We ran PET-OMAD-S (machine-learned potential) on SbB3O6 in No. 5 and found that its volume is 11.2 Å³/atom.
When LiGaTe2 in No. 115 is calculated with r²SCAN (remark: doubtful), the hole eff. mass (directional harmonic avg.) is 0.384 m_e.
When Ba2Al7Ge in No. 115 is calculated with PET-OMat-S (machine-learned potential), the Voigt–Reuss–Hill shear modulus is 26.14 GPa, the Young's modulus (Voigt–Reuss–Hill average) is 66.96 GPa, the C11 is 74.12 GPa, the C12 is 34.97 GPa, the C13 is 38.98 GPa and the C33 is 85.61 GPa.
We ran LDA on GeRu2O6 in No. 162 (in the PbRu2O6 lattice) and found that its calculated bandgap energy is 0.00 eV.
We ran HSE on CoAu2CuSn2 in Immm (-1.5% uniaxial strain along [100]) (remark: not the ground state; doubtful) and found that its strain energy is 1.080 meV/atom and its uniaxial stress (tension positive) is -1.149 GPa.
When Y3GaAl2N6 in No. 156 is calculated with HSE, the calculated Eg (direct) is 3.225 eV.
When Ti4Mn in No. 87 (in the Ti4Mo lattice) is calculated with GGA-PBEsol, the density of states within about 0.2 eV of the Fermi energy is 1.457 states/eV per atom.
We ran PET-MAD-S 1.6 (machine-learned potential) on TiPtAl in No. 194 (-1.2% [11-20] uniaxial strain) and found that its lowest q = 0 optical phonon frequency ν_opt (minus sign if imaginary) is 82.05 cm-1.
We ran LDA on zeta′-Au5Sn and found that its lowest q = 0 optical phonon frequency ν_opt (minus sign if imaginary) is 51.68 cm-1.
When In2B3P5 in Imm2 is calculated with PET-OMAD-S (machine-learned potential), the volume is 15.8 Å³/atom.
When CuPbF6 in R-3 is calculated with PBEsol+DMFT, the largest screened d-shell local moment in the paramagnetic phase is 0.943 Bohr magnetons and the maximum instantaneous local moment of a d shell is 0.983 Bohr magnetons.
We ran r²SCAN on Mg2SeTe in P4/mmm and found that its calculated Eg (direct) is 1.508 eV.
When Nb2CrRu in No. 225 is calculated with vdW-DF-C09 (remark: doubtful), the mean carrier speed at the Fermi energy is 3.416 10⁵ m/s.
When ZrV4Hf in F-43m is calculated with GAM, the volume is 16.7 Å³/atom.
We ran SevenNet-l3i5 (machine-learned potential) on BaCuZnAs2 in No. 119 and found that its lowest q = 0 optical phonon frequency ν_opt (minus sign if imaginary) is -29.44 cm-1.
We ran HSE on In2GaAl2N5 in No. 119 and found that its calculated Eg (direct) is 2.179 eV.
When body-centered cubic Pb is calculated with MEAM (force field), the volume is 27.7 Å³/atom. Measurements on Pb (Fm-3m) find a volume of 30.33 Å³/atom (diffraction).
We ran r²SCAN on TaNbCo6Al4 in I4/mmm (-0.75% biaxial strain in the (001) plane) and found that its strain component in the direction normal to (001) is 0.602 %.
When Pt3SSe2Te3 in No. 156 is calculated with rev-vdW-DF2, the formation energy from the elements is -0.31 eV/atom.
When TiWRu6 in No. 123 is calculated with PET-OMAD-S (machine-learned potential), the C44 is 158.3 GPa, the ν_VRH is 0.305, the speed of sound (longitudinal, polycrystalline) is 5.952 km/s, the vt (polycrystal) is 3.151 km/s and the Debye temperature from elastic constants is 436.7 K.
When CdSnO3 in No. 63 is calculated with GGA-PBEsol (remark: doubtful), the mean high-frequency relative permittivity is 5.658 and the orientationally averaged refractive index in the long-wavelength limit is 2.379.
We ran HISS on MnAgZnIn in No. 99 (remark: without LO-TO splitting) and found that its highest Γ-point phonon frequency is 183 cm-1.
We ran WC on B2 CoSi ((001) in-plane biaxial strain of -0.75%) and found that its density of states within about 0.2 eV of the Fermi energy is 0.869 states/eV per atom, its mean carrier speed at the Fermi energy is 2.628 10⁵ m/s, its spin polarisation near the Fermi level is -53.26 % and its largest on-site spin moment is 0.501 Bohr magnetons.
When SnPt3S8 in No. 12 is calculated with rVV10, the bulk modulus is 48 GPa.
We ran HSE06+D3(BJ) on Si3GeTe4I4 in No. 1 (remark: doubtful: it includes the strain energy of another functional's geometry) and found that its energy of mixing ΔE_mix (reference states: SiTeI and GeTeI, both in space group C2/m) is 0.942 meV/atom.
When HgP2 in No. 194 (under 2 GPa) is calculated with vdW-DF (remark: doubtful: it relaxed to a cell whose proportions differ from the given one's by over 8%; without LO-TO splitting), the highest Γ-point phonon frequency is 479 cm-1.
We ran r²SCAN+SOC on MoIrGeSi in No. 65 and found that its calculated bandgap energy is 0.00 eV.
We ran GGA-PBEsol on AgNi5 in Pmmm and found that its volume is 11.5 Å³/atom.
We ran LDA on V5Al in No. 65 and found that its density of states within about 0.2 eV of the Fermi energy is 0.960 states/eV per atom.
We ran GGA-PBEsol on BeScAlSe4 in No. 82 (in the BeGaAlSe4 lattice) and found that its lowest q = 0 optical phonon frequency ν_opt (minus sign if imaginary) is 65.53 cm-1, its mean high-frequency relative permittivity is 7.018, its orientationally averaged refractive index in the long-wavelength limit is 2.649 and its birefringence n∥ − n⊥ relative to the optic axis is 0.033.
We ran SG4 on Ge4Si3C in Pm (-3.6% biaxial strain in the (100) plane) and found that its density of states within about 0.2 eV of the Fermi energy is 0.214 states/eV per atom, its strain energy is 25.66 meV/atom and its mean in-plane stress (negative in compression) is -5.980 GPa.
We ran PBEsol+DMFT on BaFeO3 in No. 221 and found that its largest screened d-shell local moment in the paramagnetic phase is 3.752 Bohr magnetons and its maximum instantaneous local moment of a d shell is 3.914 Bohr magnetons.